Calculated properties

PET-OMat-S+D3(BJ) (machine-learned potential) run on zinc-blende InP in F-43m finished: mean atomic volume = 26 Å³ per atom [experimental value: volume 25.03 Å³/atom (diffraction)]
PET-OMAD-S (machine-learned potential) run on MoTaN2 in #123 finished: bulk modulus K = 330 GPa
DFT-HSE06 run on P2Se5 in #43, -1.2% biaxial strain in the (100) plane finished: calculated energy band gap = 1.2 eV
DFT-PBEsol run on Co2PdNiGe4 in #6 finished: mean Co-site bond distance (CN = 10) = 2.547 Å
DFT-PBE run on Ca4SbNbS8 in #12 finished: D_calc = 3.011 g/cm³, average nearest-neighbor distance = 2.570 Å, lattice parameter a = 15.23 Å, lattice constant b = 5.013 Å, c = 9.726 Å, ∠(a, c) of the conventional cell = 110.3 deg
SevenNet-l3i5 (machine-learned potential) run on ordered Ca0.5Sr0.5HfO3 in #38 finished: lowest optical phonon frequency at Γ (imaginary shown as negative) = 40.09 1/cm
DFT-PBEsol run on zinc-blende CdS in #216, -2% biaxial strain in the (001) plane finished: strain-induced change in total energy = 3.335 meV/atom, mean biaxial stress (tension positive) = -1.027 GPa
r2SCAN+D3(BJ) run on WMoS2Se2 in P-3m1, +0.5% uniaxial strain along [1-100] finished: mean atomic volume = 19 Å³ per atom
DFT (LDA) run on moschelite (HgI), +1.5% uniaxial strain along [100] finished: directional harmonic mean hole mass ⟨1/mh*⟩⁻¹ = 0.358 m0, strain-induced change in total energy = 0.112 meV/atom, uniaxial normal stress (compression negative) = 0.080 GPa
DFT-PBEsol run on WTi3O8 in #21, +1.5% biaxial strain in the (010) plane (remark: doubtful: the average over energy may be far from the value at the Fermi level itself, and can even change the other way) finished: DOS within ~0.4 eV of EF = 0.502 states/eV per atom, spin polarization near the Fermi level = 25.72 %
DFT (LDA) run on MgSe in P63mc finished: calculated direct band gap = 2.538 eV [experimental value: MgSe (zincblende, F-43m): band gap 4.0 eV]
DFT-PBE run on ordered CdS0.75Se0.25 in #156, at 8 GPa finished: mean atomic volume = 24 Å³ per atom
PBE+D3 run on cubic HgTe in #216, at 1 GPa (remark: without LO-TO splitting) finished: highest-frequency Γ mode without LO–TO splitting = 116 1/cm [experimental value: HgTe (zinc blende, F-43m): highest zone-centre phonon 116 cm⁻¹ (film, 1.5 K, resonant Raman scattering)]
DFT (LDA) run on TaMoCo6 in #123, +4.5% biaxial strain in the (001) plane finished: DOS within ~0.2 eV of EF = 1.061 states/eV per atom, spin polarization near the Fermi level = -19.86 %, maximum atom-resolved spin moment = 0.524 μB
SevenNet-0 (machine-learned potential) run on ordered Sr0.5Ca0.5TaO3 in #121 (remark: without LO-TO splitting) finished: highest-frequency Γ mode without LO–TO splitting = 717 1/cm
SevenNet-l3i5 (machine-learned potential) run on TiTaWSi6 in #3 finished: lowest optical phonon frequency at Γ (imaginary shown as negative) = 94.56 1/cm